Within HSEsol+SOC, In3AlSb2As2 (C2) is found to have a theoretical smallest direct gap of 0.701 eV and a hole mass (harmonic mean over directions) of 0.094 m_e.
ferroelectric lithium tantalate (external pressure of 15 GPa) was studied in DFT-PBEsol, where its volume equals 9.5 Å³/atom. When LiTaO3 (R3c) at ambient pressure is measured, the volume is 10.57 Å³/atom (293 K, diffraction).
SrPdF6 (R-3) was studied in PET-MAD-S 1.6+D3(BJ) (machine-learned potential), where its energy of formation equals -2.56 eV/atom.
Within DFT-r2SCAN, Ta2Mo3Ni (R-3m) (fixed Ta2V3Ni cell) is found to have a theoretical band gap of 0.00 eV.
InGaAl3P5 (Imm2) (under biaxial strain of +1% in the (001) plane) was studied in GFN1-xTB (tight binding), where its volume equals 22.7 Å³/atom.
B2 TiCo (Pm-3m) ((110) biaxial strain, ε_∥ = +3%, ε_⊥ = 0) was studied in MEAM (force field), where its energy relative to the unstrained cell equals 27.64 meV/atom and its mean in-plane stress, positive in tension equals 10.99 GPa.
Within DFT (LDA), AlSiCN (P3m1) (under biaxial strain of +2.4% in the (0001) plane) is found to have a lowest optical phonon at the zone centre (negative if imaginary) of 250.5 cm⁻¹, a mean electronic relative permittivity of 5.796, a long-wavelength refractive index (mean over directions) of 2.408 and a birefringence (extraordinary less ordinary index) of -0.022.
BeAg2SnSe4 (I-4) was studied in DFT-r2SCAN (remark: without LO-TO splitting), where its top optical phonon equals 456 cm-1.
HfReB2 (Amm2) was studied in DFT-PBEsol, where its volume equals 10.9 Å³/atom.
Au2N2C2SO (Pm) was studied in DD-r²SCANH, where its theoretical smallest direct gap equals 3.712 eV.
Within DFT (LDA), VCoSi (F-43m) (+2.4% biaxial strain in the (001) plane, other dimensions held) is found to have a lowest optical phonon at the zone centre (negative if imaginary) of 281.4 cm⁻¹.
Pt2AgAu (P2/m) (under biaxial strain of +2% in the (001) plane) was studied in PET-MAD-S 1.6 (machine-learned potential), where its lowest optical phonon at the zone centre (negative if imaginary) equals 72.12 cm⁻¹.